Calculated properties

| compound | space group | case | theory | remark | result | expt. |
|---|---|---|---|---|---|---|
| Mg3Cd3S4Te2 | Cm | Li substituting for Mg (site 1 of 3), 1 in 9 | r2SCAN | - | theoretical largest energy gap near the Fermi level 1.393 eV; theoretical energy separation between the highest filled and lowest empty states 0.000 eV | - |
| chalcopyrite silver aluminium diselenide | - | Na dopant on an Ag site, 1 of 10 replaced | HSE06 | - | theoretical largest energy gap near the Fermi level 2.387 eV; theoretical energy separation between the highest filled and lowest empty states 2.387 eV | undoped AgAlSe2 (I-42d): band gap 2.55 eV |
| monoclinic MgMnO2 | C2/m | neutral Mg monovacancy, 32-site supercell | HSE06 | doubtful | theoretical largest energy gap near the Fermi level 1.648 eV | - |
| monoclinic SrBi2O4 | C2/m | Y dopant on a Sr site, 1 of 4 replaced | rVV10 | - | theoretical largest energy gap near the Fermi level 2.067 eV; theoretical energy separation between the highest filled and lowest empty states 0.000 eV | - |
| monoclinic MgCd5Te6 | P2 | - | DSH | - | theoretical largest energy gap near the Fermi level 2.142 eV; theoretical energy separation between the highest filled and lowest empty states 2.142 eV | - |
| monoclinic Ca2CdI6 | C2/m | neutral I monovacancy (next to 2 Ca and 1 Cd), 27-site supercell | HSE06+D3(BJ) | - | theoretical largest energy gap near the Fermi level 1.623 eV; theoretical energy separation between the highest filled and lowest empty states 0.833 eV; net spin magnetization integrated over the cell 1 μ_B; maximum local spin moment 0.247 μ_B | - |
| Hg2Zn3Se5 | Cm | Te substituting for Se (site 2 of 5), 1 in 15 | evGW@r2SCAN | - | theoretical largest energy gap near the Fermi level 0.899 eV; theoretical energy separation between the highest filled and lowest empty states 0.899 eV | - |
| triclinic Cd4Hg3SeTe6 | P1 | neutral Te monovacancy (site 1 of 6), 28-site supercell | evGW0@r2SCAN | - | theoretical largest energy gap near the Fermi level 1.105 eV; theoretical energy separation between the highest filled and lowest empty states 1.105 eV | - |